Within PBE+D3(BJ), MnCdAsCl (P-6m2) is found to have a volume of 24.6 Å³/atom. Within SevenNet-0 (machine-learned potential), ZnNiZr6 (Pm-3) is found to have a volume of 20.3 Å³/atom. Within DFT-PBE, InP is found to have a volume of 26.5 Å³/atom. In experiments on it, the volume is 25.41 Å³/atom (diffraction). Sb2Se2Te (R-3m) (ε_biax = +1% in the (0001) plane) was studied in PBE+D3(BJ), where its volume equals 28.1 Å³/atom. When unstrained Sb2Se2Te (R3m) is measured, the volume is 28.79 Å³/atom (diffraction). PbSiGe2 (P3m1) was studied in DFT-r2SCAN, where its volume equals 26.2 Å³/atom. Within DFT (LDA), VMnO4 (Cmmm) is found to have a volume of 9.1 Å³/atom. Within PBE+U, SnCoEu4 (F-43m) is found to have a volume of 31.8 Å³/atom. Within GFN1-xTB (tight binding), InGaN2 (R3m) (+0.5% uniaxial strain along [0001]) is found to have a volume of 15.0 Å³/atom. Within DFT-r2SCAN, AgAu7 (Pmmm) (-0.75% axial strain in the [001] direction) is found to have a volume of 17.5 Å³/atom. alpha-SnSe (Pnma) was studied in rev-vdW-DF2, where its volume equals 27.4 Å³/atom. In the lab, SnSe (Fm-3m) shows a volume of 27.27 Å³/atom (diffraction). CaF2-type CoSi2 was studied in GFN1-xTB (tight binding), where its volume equals 13.7 Å³/atom. When CoSi2 (Fm-3m) is measured, the volume is 12.87 Å³/atom (diffraction). Within DFT-PBEsol, ZrTiNbN3 (Imm2) (-0.8% biaxial strain in the (001) plane) is found to have a volume of 10.5 Å³/atom. Within DFT-PBE, Pb2ZrGeO6 (Amm2) (-1.2% biaxial strain in the (100) plane) is found to have a volume of 14.1 Å³/atom. Hf2Ta3Nb2C7 (I4mm) (+2% biaxial strain in the (001) plane) was studied in DFT-PBEsol, where its volume equals 11.7 Å³/atom. Within MACE-MPA-0 (machine-learned potential), B20 CoSi (ε_biax = +2.4% in the (001) plane) is found to have a volume of 11.1 Å³/atom. 2H-WSe2 (-0.8% axial strain in the [1-100] direction) was studied in PBE+D3(BJ), where its volume equals 19.7 Å³/atom. As measured, unstrained WSe2 (P63/mmc) has a volume of 20.26 Å³/atom (diffraction). Mn2RbCs2F7 (I4/mmm) was studied in PBE+U, where its volume equals 18.7 Å³/atom. SnHfSe4 (P-3m1) was studied in PBE+D3(BJ), where its volume equals 25.1 Å³/atom. Within RPBE, LaAs (F-43m) is found to have a volume of 40.6 Å³/atom. When LaAs (Fm-3m) is measured, the volume is 29.09 Å³/atom (diffraction). Within AM05, Ga3PAs2 (P3m1) is found to have a volume of 22.2 Å³/atom. Within WC, HgCs2F4 (I4/mmm) is found to have a volume of 22.2 Å³/atom. Al3Zr4C6 (P63/mmc) (-1% axial strain in the [11-20] direction) was studied in DFT-r2SCAN, where its volume equals 12.3 Å³/atom. Ga4TeSeS2 (P3m1) (ε_biax = +1.6% in the (0001) plane) was studied in PET-MAD-S 1.6+D3(BJ) (machine-learned potential), where its volume equals 24.7 Å³/atom. Within GFN1-xTB (tight binding), Sn3Si5 (R3m) (+1.6% biaxial strain in the (0001) plane) is found to have a volume of 26.3 Å³/atom. NiSe2 (Pa-3) (ε_biax = +3% in the (111) plane) was studied in PET-OMat-S (machine-learned potential), where its volume equals 18.1 Å³/atom. Experimentally, unstrained NiSe2 (Pa-3) has a volume of 17.65 Å³/atom (diffraction). Sn3TiS8 (R-3m) was studied in DFT-PBEsol, where its volume equals 22.2 Å³/atom. Within rVV10, Al2InAs3 (P3m1) is found to have a volume of 23.3 Å³/atom. FeLiO2 (I41/amd) was studied in MACE-MPA-0 (machine-learned potential) (remark: doubtful), where its volume equals 9.8 Å³/atom. Within DFT-PBE, LiPt7 (Fm-3m) is found to have a volume of 15.1 Å³/atom. Experiment gives LiPt7 (Fm-3m) a volume of 14.41 Å³/atom (diffraction). hcp Ag (P63/mmc) (+1.5% biaxial strain in the (11-20) plane) was studied in EAM (force field), where its volume equals 17.5 Å³/atom. In the lab, unstrained Ag (P63/mmc) shows a volume of 17.81 Å³/atom (diffraction). Ti4IrAu3 (P4/mmm) was studied in DFT-PBEsol, where its volume equals 16.1 Å³/atom. Within rVV10, SnS (F-43m) is found to have a volume of 34.7 Å³/atom. In the lab, SnS (Pnma) shows a volume of 24.31 Å³/atom (diffraction).